triclinic CuGd3O6 (P-1, #2) by HISS => largest atomic spin magnetic moment 6.926 μ_B
monoclinic ZnMnCr2F8(100) surface (C2/m, #12), 6.8 Å slab by r2SCAN+rVV10 (remark: not the ground state) => largest atomic spin magnetic moment 4.297 μ_B
CsMnBr3 (P63/mmc), (10-10) surface, 19.6 Å film by HISS (remark: not the ground state) => largest atomic spin magnetic moment 4.692 μ_B
monoclinic IrK2O4 (C2/m, #12), neutral Ir vacancy, 28 atoms/cell by DFT (PBEsol) (remark: doubtful: differences from other cells or methods may come from unequal k-meshes, smearings or other settings) => largest atomic spin magnetic moment 0.908 μ_B
RuTlF6 (R-3m), (11-20) surface, 3.9 Å film by HISS => largest atomic spin magnetic moment 1.980 μ_B
SrCeI4 (C2/c), (100) surface, 4.2 Å film by DFT (r2SCAN) => largest atomic spin magnetic moment 1.587 μ_B
cubic nickel(II) orthosilicate (Ni2SiO4) (Fd-3m, #227) by optPBE-vdW => largest atomic spin magnetic moment 1.569 μ_B [experimental value: Ni2SiO4 (Pnma): ordered moment = 2.08 μB (for Ni, 2 K, neutron powder diffraction)]
tetragonal AgTbTe2 (P-421m, #113) by DFT (r2SCAN) (remark: not the ground state) => largest atomic spin magnetic moment 5.776 μ_B
BaFeO6I (P312) by TASK (remark: not the ground state) => largest atomic spin magnetic moment 4.238 μ_B
cubic Ru2Ca2O7 (Fd-3m, #227), Os dopant on a Ru site, substitution level 1/8 by HSE12s => largest atomic spin magnetic moment 1.876 μ_B
FeLiCs2Cl6, slab cut parallel to the (110) plane, thickness ≈ 14 Å, Br substituted for the outermost Cl by DFT (r2SCAN) => largest atomic spin magnetic moment 4.044 μ_B
Mg3Tb (Fm-3m) by DFT (PBEsol) => largest atomic spin magnetic moment 5.669 μ_B
GdCrO3 (Pnma), (100) surface, 11.0 Å film by DFT (r2SCAN) (remark: not the ground state) => largest atomic spin magnetic moment 6.940 μ_B
MgCoO3 (R-3), (10-11) surface, 8.1 Å film by r2SCAN+rVV10 => largest atomic spin magnetic moment 2.041 μ_B
tetragonal TaCaNO2 (I4/mcm, #140), Mo dopant on a Ta site, substitution level 1/8 by DFT (r2SCAN) (remark: doubtful) => largest atomic spin magnetic moment 0.627 μ_B
CaTi2O4-type magnesium chromite by mBEEF (remark: not the ground state) => largest atomic spin magnetic moment 2.916 μ_B [experimental value: MgCr2O4 (phase not stated): ordered moment = 2.63 μB (for Cr, 4.2 K)]
monoclinic Na2Te3Mo3O16 (C2, #5), neutral Li interstitial, 24 atoms/cell by DFT (r2SCAN) (remark: doubtful: the result may have an error that comes from the set-up or the analysis) => largest atomic spin magnetic moment 0.325 μ_B
cubic potassium bismuthide, neutral Cu interstitial, 32 atoms/cell by HSEsol => largest atomic spin magnetic moment 0.033 μ_B
β-silicon nitride, Nb dopant on a Si site, dopant: Nb, 16.7% by r2SCAN+rVV10 (remark: doubtful: differences from other cells or methods may come from unequal k-meshes, smearings or other settings) => largest atomic spin magnetic moment 0.101 μ_B
orthorhombic BiVO3(100) surface (Pnma, #62), 8.4 Å slab by LDA+U => largest atomic spin magnetic moment 1.871 μ_B
VSiO3, slab cut parallel to the (001) plane, ~10 Å thick, indexed on the ordered crystal's axes by hybrid DFT (HSE06) (remark: not the ground state) => largest atomic spin magnetic moment 2.256 μ_B
monoclinic CuSr2P2O8(001) surface (C2/m, #12), 18.8 Å slab by r2SCAN+D3(BJ)-ATM (remark: not the ground state) => largest atomic spin magnetic moment 0.702 μ_B
cubic CrCs2F6(110) surface (Fm-3m, #225), 6.3 Å slab by DFT (r2SCAN) => largest atomic spin magnetic moment 1.699 μ_B
tetragonal CrGeO4 (I41md, #109) by HSEsol => largest atomic spin magnetic moment 1.881 μ_B
cubic RuRb2I6(111) surface (Fm-3m, #225), 19.1 Å slab by DFT (r2SCAN) => largest atomic spin magnetic moment 1.516 μ_B
Pt3VS2Se6, 2D sheet by DFT (r2SCAN) => largest atomic spin magnetic moment 1.294 μ_B
MnPdNi4 (F-43m) by HSEsol => largest atomic spin magnetic moment 4.221 μ_B
trigonal MnCsO6At (P312, #149) by SOGGA (remark: doubtful: the moment doesn't fit the electron count, so bands are partly filled on this k-mesh) => largest atomic spin magnetic moment 2.430 μ_B
BeK2Rb2As2, slab cut parallel to the (11-20) plane, thickness ≈ 8 Å, indices referred to the ordered cell, Fe substituted for the outermost Be by DFT (r2SCAN) => largest atomic spin magnetic moment 3.291 μ_B
rhombohedral AgCa2LiCl6 (R3, #146), neutral Ca vacancy (site 2 of 2), 30 atoms/cell by DFT (PBEsol) => largest atomic spin magnetic moment 0.316 μ_B
monoclinic Zr2MnIn2Se6 (C2/m, #12) by DFT (PBEsol) => largest atomic spin magnetic moment 4.085 μ_B
CrAlF6 (R-3), (11-20) surface, 7.4 Å film by DFT (r2SCAN) => largest atomic spin magnetic moment 2.541 μ_B